DFT results

compound; space group; system; method; remark; result; observed
Si₅CGe₄; I-4m2; -; DFT (r2SCAN); without LO-TO splitting; ω_max(Γ) 557 1/cm; -
aluminum sulfide (Al₂S₃); C2/m; -; DFT (r2SCAN); -; "D_calc 2.654 g/cm^3; mean distance to the closest neighbouring atom 2.274 Å; cell parameter a 15.34 Å; b lattice parameter 3.603 Å; cell length c 6.976 Å; interaxial angle β in the conventional cell 103.0 °"; Al2S3 (wurtzite): density = 2550 kg/m³
NaScCu₂Cl₆; R-3; -; DFT (PBEsol); doubtful; harmonic average of the effective mass of holes over crystal directions 2.603 m_e; -
Ag₂ScInBr₆; R3; -; optPBE-vdW; -; harmonic average of the effective mass of holes over crystal directions 1.293 m_e; -
MoAl; P6₃/mmc; -; hybrid DFT (HSE06); -; "DOS within ~0.2 eV of EF 0.485 states/eV per atom; mean magnitude of the group velocity on the Fermi surface 7.339 10⁵ m/s"; -
Y2Ir3Ga; R-3m; -; r2SCAN+rVV10; -; DOS within ~0.2 eV of EF 0.533 states/eV per atom; -
Sr₂IrRhN₂; Pmmm; -; DFT (r2SCAN); -; "cell parameter a 3.737 Å; b lattice parameter 3.779 Å; cell length c 7.862 Å; D_calc 7.453 g/cm^3; mean distance to the closest neighbouring atom 2.153 Å"; -
Ba2ZnAl; P4/mmm; -; DFT (r2SCAN); -; "ρλ perpendicular to the c-axis 27.86 10⁻¹⁶ Ω m²; product of resistivity and electron mean free path along the c direction 14.53 10⁻¹⁶ Ω m²"; -
In3AlN2Sb2; Pm; -; DFT (r2SCAN); -; mean separation ⟨d⟩ between nitrogen and its 4 closest neighbors 2.091 Å; -
ZrTiO₂; P321; -; AM05; -; "DOS within ~0.4 eV of EF 0.221 states/eV per atom; alloy formation enthalpy from the P-62m parent compounds TiO and ZrO 37.60 meV per atom"; -
YRh₂PtB; P4/mmm; -; SCAN; -; DOS within ~0.2 eV of EF 0.055 states/eV per atom; -
Mg₂CdSe₂Te; Cmc2₁; [100] axis strained uniaxially by -3%; DFT (r2SCAN); -; cell volume per atom 29 A^3/atom; -
Sr₆Bi₃IBr₂; C2/m; +1.5% (001) biaxial strain; MACE-MPA-0 (machine-learned potential); without LO-TO splitting; ω_max(Γ) 118 1/cm; -
BaMg₃S₄; P6₃/mmc; -; BEEF-vdW; -; E_f -1.6 eV atom⁻¹; -
Sr₃Ti₂ZrO₉; P-3m1; +1.2% (0001) biaxial strain; r2SCAN+D3(BJ)-ATM; -; "⟨ε∞⟩ 5.080; n_avg (long-wavelength limit, mean over directions) 2.254; birefringence Δn (ne − no) -0.020"; -
strontium zirconate (SrZrO₃); R3c; -; rigid-ion Morse (force field); -; cell volume per atom 14 A^3/atom; SrZrO3 (Pnma): volume = 13.79 Å³/atom (diffraction)
Cu₂AgC₃N₃S₃; Cm; -; DFT (r2SCAN); -; "harmonic average of the effective mass of holes over crystal directions 0.753 m_e; Γ-point frequency of the computational cell's topmost phonon branch 2202 1/cm; alloy formation enthalpy from the R3m parent compounds CuCNS and AgCNS 2.604 meV per atom"; -
MoFe₃Si₂; P4/mmm; [001] axis strained uniaxially by +1.6%; MACE-MPA-0 (machine-learned potential); -; cell volume per atom 11 A^3/atom; -
Sr2PtH4; I4/mmm; -; DFT (PBEsol); -; Debye characteristic temperature from elastic data 283.0 K; -
titanium orthosilicate (TiSiO₄); F-43m; -; DFT (PBEsol); doubtful; harmonic average of the effective mass of holes over crystal directions 1.631 m_e; -
Na2HOBr; P21/m; -; r2SCAN+D3(BJ); -; cell volume per atom 16 A^3/atom; -
C11b Cr2Al; I4/mmm; +2% uniaxial strain along [100], other dimensions held; HSE12; -; computed energy gap 0.0 eV; -
Sr₂ZnTeO₆; C2/m; -; r2SCAN+D4; -; total (electronic + ionic) dielectric constant 16; static permittivity = 14.1 (powder)
ScHfSn; P4/nmm; -; hybrid DFT (HSE06); -; "DOS within ~0.2 eV of EF 0.406 states/eV per atom; G_VRH 40.44 GPa; Hill-averaged Young's modulus 105.3 GPa; C11 123.8 GPa; C12 89.16 GPa; C13 45.96 GPa"; -